Calculated properties

monoclinic intermetallic MnFeNi2 [C2/m, #12], -1% uniaxial deformation along [100] by DFT-PBEsol (remark: not the ground state) => density of states within about 0.2 eV of the Fermi level 1.566 states/eV per atom, mean Fermi velocity 2.126 10⁵ m/s, spin polarisation near the Fermi level 9.66 %, largest spin moment on one atom 2.136 μB
M'-TaYO4 [P2/c, #13] by HSE06@PBE => theoretical band gap 5.9 eV [experiment: band gap = 5.1 eV (powder, absorption edge and luminescence excitation)]
rhombohedral Al2CS [R3m, #160], biaxially strained by -2% in the (0001) plane by DFT-PBEsol => energy relative to the unstrained cell 11.32 meV/atom, mean in-plane stress, positive in tension -6.020 GPa
Cu4Ag2GaSn [Amm2], +2% biaxial strain in the (010) plane, other dimensions held by MACE-MPA-0 (machine-learned potential) => energy relative to the unstrained cell 7.197 meV/atom, mean in-plane stress, positive in tension 3.564 GPa